Calculated properties

Task: estimate the DFT (PBEsol) result for tetragonal perovskite BaTiO3 (ε_[110] = +1.2%, uniaxial).
Answer: lattice constant a 3.990 Å, lattice constant c 4.041 Å, density 6.020 g/cm³, mean distance to the nearest neighbour 2.096 Å, shortest distance from Ba to its first shell of neighbours 2.792 Å and longest distance from Ba to its first shell of neighbours 2.888 Å
Experiment gives unstrained BaTiO3 (ferroelectric tetragonal perovskite, P4mm) a = 3.992, c = 4.036 Å (300 K). Experiment gives unstrained BaTiO3 (tetragonal, P4mm) a density of 5.9988 g/cm³ (single crystal, 298 K).